According to PBE+D3(BJ), the CuPt-ordered Ga₂PAs(11-20) surface (slab thickness = 7.8 Å) has a calculated band gap of 1.13 eV. When bulk Ga2PAs (alloy, F-43m) is measured, the band gap is 2.0 eV (300 K).
According to SevenNet-l3i5 (machine-learned potential), InAl₂GaAsPSb₂ (No. 8) has a bulk modulus B_0 of 54 GPa.
According to DFT-PBEsol, Ga_Cd (next to 1 S and 3 Se) in HgCd₂S₂Se (No. 156) (1/8 substitution) has a cell parameter a of 4.186 Å, a length of lattice vector c of 10.24 Å, a doped-site bond distance d_avg, averaged over the 4 nearest neighbours of 2.422 Å and an atomic volume change ΔΩ/Ω_0 of -0.430 %.
According to PET-MAD-S 1.6 (machine-learned potential), Ag_Cu in copper cobalt sulfide (No. 141) (1/4 substitution) has a substitutional energy of 0.84 eV.
According to HSE06@PBE, a neutral S vacancy (site 2 of 2) in KS (P-62m) (36-atom cell) has a calculated largest gap near E_F of 2.715 eV and a calculated HOMO-LUMO energy gap ΔE_HL of 2.715 eV.
At the DFT-r2SCAN level, Cd_Sn (site 2 of 2) in Ag₃Zn₃Sn₂ (No. 25) (1/8 substitution) shows a substitutional energy of -0.59 eV.
At the MACE-MPA-0 (machine-learned potential) level, InAl₃O₆ (No. 8) shows a Hill-averaged shear modulus G_H of 75.01 GPa, an isotropic Young's modulus in the Voigt–Reuss–Hill (VRH) scheme of 194.8 GPa, a maximum phonon frequency at Γ (simulation cell) of 778.0 cm-1, an isotropic Poisson ratio (VRH) of 0.299, a polycrystalline longitudinal sound velocity of 7.663 km/s and a shear sound speed (polycrystalline) of 4.105 km/s.
At the Buckingham (force field) level, α-PbO2-type titanium dioxide shows a volume per atom of 10.0 Å3/atom. As measured, TiO2 (P42/mnm) has a volume of 10.39 Å³/atom (diffraction).
At the PBE+D3(BJ) level, a neutral Si-on-C antisite (next to 3 Ge and 1 Si) in Si2CGe (R3m) (32-atom cell, from the pure elements) shows an energy of formation of -0.34 eV.
According to vdW-DF, Nb₃Cr₃Ga₂ (No. 155) has a calculated band gap of 0.00 eV.
According to RPBE, the TaWMo(110) surface (No. 42) (slab thickness = 5.3 Å) has a WF of 3.61 eV.
According to PBEsol+D3, the cesium oxide(001) surface (No. 58) (slab thickness = 10.5 Å) has an ionisation energy of 1.03 eV.
At the DFT-PBE level, Ca₄Zr₄S₇O₅ (No. 1) shows a volume per atom of 19.9 Å3/atom.
According to PET-OMat-S+D3(BJ) (machine-learned potential), Hf2ZrS2Se4 (P3m1) has a Hill-averaged shear modulus G_H of 28.00 GPa, an isotropic Young's modulus in the Voigt–Reuss–Hill (VRH) scheme of 68.36 GPa, an elastic constant C11 of 124.5 GPa, an elastic constant C12 of 29.25 GPa, an elastic constant C13 of 12.39 GPa and an elastic constant C33 of 50.57 GPa.
At the mBJ level, neutral V_N (site 2 of 4) in Si₂GeN₄ (No. 11) (28-atom simulation cell) (remark: doubtful) shows a total spin moment m_s of the cell of 0.500 μ_B and a largest atomic spin magnetic moment of 0.086 μ_B.
According to DFT-PBE, As_Si in fluorite-type cobalt disilicide (1/16 substitution) (remark: doubtful: it includes the strain energy of another functional's geometry) has a substitutional energy of 0.85 eV.